First-principles data

## PtZrTiS6, atomically thin sheet, +1.5% biaxial strain in its plane
RPBE results
reciprocal of the direction-averaged inverse hole effective mass: 0.446 m₀

## ordered Cd0.5Zn0.5O (space group R-3m)
LDA results
remark: doubtful: it includes the strain energy of another functional's geometry
energy difference ΔE with respect to the R3m phase: -3.92 meV atom⁻¹

## AlSbP2Br2 (space group P2/m), at 3 GPa
PBEsol results
mean atomic volume: 22 Å^3/atom

## Ga5AlAs5P (space group P3m1)
MACE-MPA-0 (machine-learned potential) results
lowest optical phonon frequency at Γ (imaginary shown as negative): 37.86 1/cm

## Y3Sc2GaN6 (space group P3m1), +1.6% biaxial strain in the (11-20) plane
PBEsol results
a-axis lattice constant: 3.324 angstrom
c lattice constant: 16.13 angstrom
crystallographic density Dx: 5.566 g/cc
mean nearest-neighbour (NN) spacing: 2.294 angstrom
smallest first-neighbour distance of nitrogen: 2.171 angstrom
maximum first-shell N–neighbour separation r_max: 2.487 angstrom

## InGaO3 (space group Cm), -2.4% uniaxial strain along [010]
r2SCAN results
theoretical Eg (direct): 1.830 eV
measured: unstrained InGaO3 (β-Ga2O3 type, C2/m): band gap 3.3 eV (approximate)

## Na2Mn2PAs (space group P4mm), spins alternating (100) planes
r2SCAN results
remark: doubtful: it includes the strain energy of another functional's geometry
total energy relative to the ferromagnetically initialized calculation: -747.2 meV per Mn atom

## TiW2NbS8 (space group P3m1), +2% biaxial strain in the (0001) plane
PBE+D3(BJ) results
density of electronic states g(E) within roughly 0.4 eV on either side of the Fermi level: 0.314 states/eV per atom
E_strain: 10.79 meV atom⁻¹
average in-plane stress (tensile positive): 4.897 GPa

## Li2VNbO6 (space group R3)
LDA results
reciprocal of the direction-averaged inverse hole effective mass: 1.888 m₀

## Sn3S5Se, sheet
HSE06@PBE results
remark: doubtful
electron affinity (EA): 5.0 eV

## α-Si3N4 (space group P31c), at 6 GPa
r2SCAN results
theoretical Eg (direct): 5.351 eV
measured: Si3N4 (P31c) at ambient pressure: optical gap 5.6 eV (powder, diffuse reflectance edge)

## Nb3SnS8 (space group R3m)
PBE+D3(BJ) results
formation energy: -0.9 eV per atom

## wurtzite InN (space group P63mc), +0.75% biaxial strain in the (0001) plane
PBEsol results
mean atomic volume: 16 Å^3/atom
measured: unstrained InN (P63mc): volume 15.39 Å³/atom (diffraction)

## BiAl3O6 (space group Cm)
PBE results
formation energy: -2.3 eV per atom

## Ga2AlBN4 (space group Pm), on the lattice of In2AlBN4
r2SCAN results
remark: doubtful
reciprocal of the direction-averaged inverse hole effective mass: 0.443 m₀

## InGa5Al2P8 (space group Cm)
PET-OMat-S+D3(BJ) (machine-learned potential) results
θD from elastic constants: 413.2 K

## LaRh2As2 (space group P4/nmm), +1.5% biaxial strain in the (001) plane
PET-OMAD-S (machine-learned potential) results
mean atomic volume: 18 Å^3/atom

## Al2CS (space group R3m)
PBEsol results
incompressibility: 96 GPa

## SnGe7Si4 (space group Cm), -2.25% biaxial strain in the (010) plane, other dimensions held
GFN1-xTB (tight binding) results
theoretical bandgap: 0.0 eV

## Na2TaOsO6 (space group R-3)
PBEsol results
mean atomic volume: 12 Å^3/atom

## WS3 (space group Pm-3m)
r2SCAN results
incompressibility: 102 GPa

## Mn2P2S3Se3 (space group R3), +2% biaxial strain in the (0001) plane
vdW-DF-cx results
theoretical Eg (direct): 1.123 eV

## ZrN (space group P63/mmc), +0.5% uniaxial strain along [0001]
SevenNet-l3i5 (machine-learned potential) results
remark: without LO-TO splitting
maximum zone-center phonon frequency (no LO-TO splitting): 731 1/cm

## MnPtSb (space group P4/nmm)
PBEsol results
mean atomic volume: 20 Å^3/atom
measured: MnPtSb (F-43m): volume 19.81 Å³/atom (diffraction)